Computed values

tetragonal GaAgAu5 [P4/mmm] by r2SCAN+rVV10 -> theoretical band-gap energy 0.00 eV
hexagonal Ca3SeC3 [P-6m2], -1.5% uniaxial deformation along [0001] by DFT-HSE06 -> theoretical band-gap energy 1.95 eV
monoclinic AuLaSe2 [C2/m] by DFT-PBEsol -> theoretical band-gap energy 0.95 eV
In5Al2GaN8 [Cm] by DFT-HSE06 -> theoretical band-gap energy 1.38 eV
β-HgS [F-43m] by DFT-HSE06 -> theoretical band-gap energy 0.42 eV [experiment: HgS (F-43m): optical gap = 0.54 eV (film, absorption edge from transmission and reflection)]
orthorhombic ordered Ba0.5Sr0.5PtO3 [Amm2] by DFT-HSE06 -> theoretical band-gap energy 2.53 eV
tetragonal ordered Hg0.5Cd0.5SnSb2 [I-4] by DFT-PBEsol -> theoretical band-gap energy 0.00 eV
monoclinic Ba4AsSe2Cl [P2/m] by DSH -> theoretical band-gap energy 1.65 eV